Q: What does PBE0@PBE give for the (010) surface plane of monoclinic indium aluminum gallium phosphide (In2AlGaP4) (Cm, #8) (6.1 Å film)?
A: The theoretical smallest direct gap is 2.048 eV.

Q: What does MACE-MPA-0+D3(BJ) (machine-learned potential) give for α-cristobalite germanium dioxide(001) (18.0 Å film)?
A: The surface energy per unit area is 1.5 J/m².

Q: What does PET-OMat-S (machine-learned potential) give for monoclinic Hf6CN5 (C2/m, #12)?
A: The ΔHf is -1.7 eV per atom.

Q: What does PBE give for a (100) film of LaCoSi (about 8 Å thick (on the ordered crystal's own axes))?
A: The density of states within about 0.2 eV of the Fermi energy is 0.598 states/eV per atom.

Q: What does HSE06@PBE give for cubic rubidium hexabromostannate?
A: The theoretical electronic band gap is 2.2 eV.

Task: estimate the PBE result for SrPbRuFeO6 (F-43m).
Answer: mass per unit volume 7.274 g/cm³, ⟨dNN⟩ 2.136 Å, unit-cell edge length a 7.938 Å, average distance d_avg from Sr to the 12 nearest atoms 2.807 Å and average distance d_avg from Pb to the 12 nearest atoms 2.807 Å

Task: estimate the SevenNet-l3i5 (machine-learned potential) result for face-centered cubic platinum.
Answer: cell volume per atom 16 Å³/atom
When it is measured, the volume is 15.09 Å³/atom (diffraction).

Q: What does PBE give for monoclinic Zn2Cd4Se3Te3 (Cm, #8)?
A: The compression modulus is 42 GPa.

Task: estimate the LDA result for P substituting for Se in PdTeSe (P3m1) (1 in 9).
Answer: density of states within about 0.4 eV of the Fermi energy 0.389 states/eV per atom

Task: estimate the PBEsol result for the (111) surface of Cu2O (Pn-3m) (4.9 Å film).
Answer: ⟨dNN⟩ 1.819 Å, geometric slab thickness excluding atomic radii 3.897 Å and smallest interatomic separation 1.798 Å

Task: estimate the MS2 result for zinc-blende indium antimonide.
Answer: cell volume per atom 35 Å³/atom
As measured, InSb (F-43m) has a volume of 33.98 Å³/atom (diffraction).

Task: estimate the PBEsol result for a sheet of BiCl3.
Answer: ionisation energy 7.7 eV

Q: What does PET-MAD-S 1.6 (machine-learned potential) give for cubic Hf-Sn compound HfSn(001) (P2_13, #198) (11.2 Å film)?
A: The surface energy per unit area is 1.4 J/m².

Q: What does PBEsol give for a neutral H interstitial in trigonal PtK4GeF12 (P-3m1, #164) (36-atom cell, from the pure elements)?
A: The ΔEf is 0.2 eV.

Q: What does LDA give for Pb3GeSe4 (I4/mmm)?
A: The ΔHf is -0.4 eV per atom.

Task: estimate the PBEsol result for Hg substituting for Ga in ScCu2GaO4 (P-3m1) (1 in 4).
Answer: ΔE_sub 4.5 eV

Task: estimate the LDA result for monoclinic zinc metastannate (C2/m, #12).
Answer: theoretical electronic band gap 1.5 eV
As measured, ZnSnO3 (R-3) has a band gap of 3.7 eV (powder, optical absorption).

Task: estimate the MACE-MPA-0+D3(BJ) (machine-learned potential) result for monoclinic Hf2SiGeO8 (Cm, #8) (remark: doubtful: the cell and its end members may not have kept one structure).
Answer: enthalpy of mixing ΔH_mix from the Ima2 end members HfSiO4 and HfGeO4 1.235 meV per atom

Q: What does GFN1-xTB (tight binding) give for monoclinic GeSi9 (Cm, #8)?
A: The cell volume per atom is 22 Å³/atom.

Q: What does PBE give for orthorhombic cesium tetrabromoaluminate (Pnma, #62)?
A: The unit-cell edge length a is 12.63 Å, the cell parameter along the b axis is 7.697 Å, the unit cell dimension c is 10.30 Å, the mass per unit volume is 3.179 g/cm³, the ⟨dNN⟩ is 2.590 Å and the smallest interatomic separation is 2.316 Å.
In experiments on CsAlBr4 (Pnma), a = 12.214, b = 7.53, c = 9.929 Å (293 K, diffraction, on the paper's own axes).

Q: What does PBEsol give for the (10-10) surface of KTlCl2 (P-3m1) (7.5 Å film)?
A: The surface energy per unit area is 0.1 J/m².

Q: What does RPBE give for rock-salt tantalum carbide(001) (Fm-3m, #225) (13.4 Å film)?
A: The work function is 3.5 eV.
Measurements on the (001) surface of TaC (Fm-3m) find a work function of 4.3 eV ((001) face, experiment quoted from Aizawa).

Q: What does MACE-MPA-0 (machine-learned potential) give for tetragonal Zn4TeSeS2 (P-42m, #111)?
A: The GH is 25.40 GPa, the E_VRH is 66.21 GPa, the highest phonon frequency at q = 0 for the cell used in the calculation is 257.4 1/cm, the enthalpy of mixing ΔH_mix from the P-43m end members Zn4Te3Se and Zn4SeS3 is 42.38 meV per atom, the VRH Poisson's ratio is 0.303 and the polycrystalline longitudinal sound velocity is 4.370 km s⁻¹.

Task: estimate the PBEsol result for zinc-blende indium phosphide(110) (6.2 Å film).
Answer: theoretical electronic band gap 0.5 eV
In the lab, bulk InP (F-43m) shows a band gap of 1.34 eV (298 K).

Q: What does PBE give for rhombohedral RbCs3Br2I2(10-10) (R-3m, #166) (7.4 Å film)?
A: The E_vac − E_CBM is 1.8 eV.

Q: What does SCAN give for hexagonal tantalum tungsten nitride (Ta3WN4) (P-6m2, #187)?
A: The ΔHf is -1.0 eV per atom.

Task: estimate the r2SCAN result for monoclinic potassium thallium bismuth sulfide (KTl2Bi3S6) (C2/m, #12).
Answer: ΔHf -0.7 eV per atom

Task: estimate the PBE+D3 result for the (100) surface of Au3CuSn4 (C2/m) (10.8 Å film) (remark: doubtful: it includes the strain energy of another functional's geometry).
Answer: surface energy per unit area 1.2 J/m²

Task: estimate the vdW-DF-cx result for Nb4C3Si (P63/mmc) (remark: doubtful).
Answer: density of states within about 0.4 eV of the Fermi energy 0.403 states/eV per atom

Task: estimate the r2SCAN+rVV10 result for a thin film exposing the (010) face of Ti-Al compound TiAl2 (about 12 Å thick, with Ir for the outermost Al).
Answer: theoretical electronic band gap 0.0 eV

Task: estimate the HSE06@PBE result for a free-standing 2D crystal of monoclinic BiSbSeTe2 (Pm, #6) (2 layers) (remark: doubtful).
Answer: E_vac − E_CBM 4.8 eV

Q: What does PBE give for monoclinic Sb2SeTe2(010) (Cm, #8) (4.2 Å film)?
A: The E_vac − E_CBM is 3.5 eV.